Calculated properties

Calculations on ScSbO4 (space group P21/c) with r2SCAN, at 300 K with vibrations yield a V(300 K) from r2SCAN with phonon contributions of 11.92 Å^3/atom.
Calculations on the (001) surface of Te5Se (space group P2/c) with r²SCAN yield a γ_surf of 0.1 J m-2.
Calculations on Na2MgSiS4 (space group I-42m) with r2SCAN+rVV10 yield a formation energy per atom of -1.3 eV atom⁻¹.
Calculations on GeO2 (space group P-62c) with HSE06 yield an average volume per atom of 17 Å^3/atom. In the lab, GeO2 (P42/mnm) shows a volume of 9.21 Å³/atom (diffraction).
With r²SCAN, we obtain for Co7NiSi16 (space group Fm-3m) a modulus of elasticity in shear of 82 GPa and a Young's modulus of elasticity of 217 GPa.
Calculations on AgZn7Al4 (space group P-3m1) with r²SCAN yield a total magnetic moment per atom of 0.0 Bohr magnetons per atom.
With r²SCAN, we obtain for HfSi2O6 (space group Pbcn) a ρ_calc of 4.86 g/cm^3 and an E_coh per atom of 6.89 eV atom⁻¹.
With r²SCAN, we obtain for SiO2 (space group R32) a formation energy per atom of -3.0 eV atom⁻¹. As measured, SiO2 (alpha quartz, P3121) has a formation enthalpy of -910.94 kJ/mol.
Calculations on ScTh2O2S3 (space group I4/mmm) with r2SCAN, for the best-conducting or the mean polarisation yield a lowest plasmon resonance energy (max-conductivity or avg. polarization) of 1.27 eV.
Calculations on MgZnGe (space group P4/nmm) with r²SCAN yield a formation energy per atom of -0.1 eV atom⁻¹.
With r2SCAN, Reuss's bound at 300 K, we obtain for RhBO3 (space group P6322) a bulk modulus (Reuss bound) at room temperature calculated with r²SCAN of 212.4 GPa.
Calculations on the (211) surface of CuSb2 (space group Fm-3m) with r2SCAN+rVV10 yield a work function Φ of 4.4 eV.
Calculations on Ba2CdTe4 (space group Pc) with HSE06 yield a calculated band gap of 0.1 eV.
Calculations on Ca3Ti2O7 (space group Pnma) with r²SCAN yield an ion-clamped dielectric constant of 4.89, a lowest optical phonon frequency at Γ of 67 cm^-1, a maximum phonon frequency ω_max at Γ (with NAC) of 809 cm^-1 and an average frequency ω_avg of the polar lattice vibrations of 133 cm^-1.
With Boltzmann equation in PET-MAD, on a structure that the potential relaxed and DFT didn't, we obtain for RbGe16Si3As3 (space group R3m) (temperature: 300) a κC/(κP + κC) at room temperature (phonon BTE, ML potential) of 2.62 %, a four-phonon scattering fraction for heat-carrying phonons at room temperature (BTE, MLIP) of 5.1 %, a phonon mean-free-path at a normalised accumulated thermal conductivity of 0.5 at room temperature (Peierls–Boltzmann equation, ML interatomic potential) of 183.2 nm, a κL along a at room temperature (MLIP, BTE) of 6.74 W/(m·K), a BTE-calculated LTC along the b axis at room temperature using a machine-learning force field (MLFF) of 6.74 W/(m·K) and a κL along c at room temperature (MLIP-BTE) of 7.27 W/(m·K).
Calculations on the (211) surface of Zr2Co6B (space group Fm-3m) with r²SCAN yield a work function Φ of 4.1 eV.
Calculations on K3V5O14 (space group P31m) with a fit to the RPA's screening (on r2SCAN's bands) yield a screening wavenumber of 1.28 Å⁻¹.
Calculations on K2CuV2O7 (space group P-421m) with HSE06 yield a calculated band gap of 3.6 eV.
With HSE06, we obtain for TlAu3S2 (space group Ima2) a calculated band gap of 1.2 eV.
With r²SCAN, we obtain for Ge4WO11 (space group P-1) (temperature: 300) a r2SCAN-BTE phonon thermal conductivity at room temperature, maximised over all directions of 17.27 W/(m·K), a direction-averaged phonon thermal conductivity of the isotopically pure crystal at room temperature from the Boltzmann transport equation with r2SCAN of 14.12 W/(m·K), a four-phonon contribution to the total scattering rate of heat-carrying phonons at room temperature (BTE, r2SCAN) of 2.1 %, a phonon mean free path at 50% cumulative lattice thermal conductivity at room temperature (BTE, r2SCAN) of 79.8 nm, a BTE-calculated LTC along the a axis at room temperature using r2SCAN of 10.09 W/(m·K) and a b-axis lattice thermal conductivity at room temperature from the Boltzmann transport equation with r2SCAN of 15.04 W/(m·K).
Calculations on FeAl(BO3)2 (space group R-3) (temperature: 300, grain: 20) with r2SCAN+U (remark: without scattering by spins) yield a phonon thermal conductivity κph in the direction where it is highest, from the Boltzmann equation with r2SCAN+U at room temperature of 22.09 W/(m·K), an orientation-averaged κph at room temperature with all elements monoisotopic (Boltzmann transport, r2SCAN with a Hubbard U correction) of 21.34 W/(m·K), a κph,a (300 K, r2SCAN+U BTE) of 22.09 W/(m·K), a r2SCAN+U phonon thermal conductivity in the b direction at room temperature from the Boltzmann transport equation of 22.09 W/(m·K) and a phonon thermal conductivity in the c direction at room temperature from the BTE with r2SCAN+U force constants of 19.00 W/(m·K).
Calculations on orthorhombic LuGaO3 with HSE06 yield a calculated band gap of 5.7 eV.
With r2SCAN+U, we obtain for the (0001) surface of Mo2O3 (space group R-3c) a valence band maximum below the vacuum level of 4.7 eV.
Calculations on TaCoSi (space group F-43m) (temperature: 300, bands: hse06, carriers: holes, doping: 19) with r2SCAN's bands fitted to HSE06's (with spin-orbit coupling) yield an Eg used (HSE06+SOC) of 1.67 eV.